According to GGA-PBEsol, GeSb2O6 in R3 has a formation energy per atom of -1.24 eV atom⁻¹.
Experimentally, TaSe2 (P63/mmc) has a band gap of 0 eV (a metal, no gap). At the LDA (VWN) level, 1T-TaSe2 shows a calculated Eg of 0.00 eV.
At the GGA-PBE level, TiVCo2Si2 in Pmn21 (-0.75% biaxial strain in the (001) plane) shows a mean atomic volume of 12.4 Å³ per atom.
At the MACE-MPA-0 (machine-learned potential) level, orthorhombic Sb3InO4Se2 in Amm2, no. 38 (at 8 GPa) shows a mean atomic volume of 15.5 Å³ per atom.